At the PBE+D3 level, beta-cristobalite SiO2 in I-42d (at 2 GPa) shows a hole eff. mass (directional harmonic avg.) of 5.694 m_e.

At the WC level, ZrInN2 in P4/mmm (1 + 1 superlattice) shows a cell volume per atom of 12.4 A^3/atom.

At the GGA-PBEsol level, GaAl2N3 in I4/mmm shows a cell volume per atom of 8.7 A^3/atom.

At the AM05 level, InAlPAs in P3m1 shows a cell volume per atom of 24.2 A^3/atom.

At the PBEsol on HSE06 bands+SOC level, zinc-blende ZnSe in F-43m (+2% biaxial strain in the (110) plane) shows a 300 K electron mobility averaged over x, y and z of 742.1 cm2/V·s, a mean mobility of electrons parallel to the strained plane at T = 300 K of 752.2 cm2/V·s, a 300 K electron mobility, perpendicular to the plane of strain of 722.0 cm2/V·s, a 300 K hole mobility μ_p, avg. over crystal directions of 98.29 cm2/V·s, an average μ_h in the strain plane at 300 K of 55.95 cm2/V·s and a 300 K hole mobility in the direction normal to the strained plane of 183.0 cm2/V·s. Experiment gives unstrained ZnSe (F-43m) an electron mobility of 540 cm²/(V s) (300 K, Hall mobility, highest value) and a hole mobility of 28 cm²/(V s) (298 K).

According to r²SCAN, C15 LaMg2 in Fd-3m has a resistivity ρ at 300 K of 52.7 uOhm cm.

According to GGA-PBEsol, delafossite copper(I) gallium oxide (+1.2% uniaxial strain parallel to [0001]) (remark: doubtful) has a hole eff. mass (directional harmonic avg.) of 1.244 m_e.

At the DFT-LDA level, Li2AgSn in F-43m shows a cell volume per atom of 16.3 A^3/atom. Experimentally, Li2AgSn (F-43m) has a volume of 17.58 Å³/atom (diffraction).

At the GGA-PBEsol level, GaAlPSb in Pmm2 (-1.2% uniaxial strain parallel to [010]) shows an a of 4.091 Å, a b lattice parameter of 4.044 Å, a c lattice constant of 5.833 Å, a volumetric mass density of 4.292 g/cm3, a ⟨d_NN⟩ of 2.454 Å and a distance from antimony to the closest atom in its first coordination shell of 2.588 Å.

According to GGA-PBEsol, MgGeAs2 in I-42d has a ΔE_f of -0.23 eV atom⁻¹.

According to GGA-PBEsol, TiAg2In in Fm-3m has a volumetric mass density of 8.975 g/cm3, a ⟨d_NN⟩ of 2.833 Å, an a of 6.543 Å and a mean Ag-site bond distance (CN = 8) of 2.833 Å.

At the GGA-PBEsol level, Al2AsP in R-3m shows a near-Fermi-level density of states (DOS, window half-width ≈ 0.2 eV) of 0.319 states/eV per atom, a mean Fermi velocity ⟨v_F⟩ of 7.173 10⁵ m/s, a modulus of rigidity (Hill average) of 49.40 GPa, an E_VRH of 126.9 GPa, an elastic stiffness constant C11 of 162.0 GPa and an elastic stiffness constant C12 of 62.97 GPa.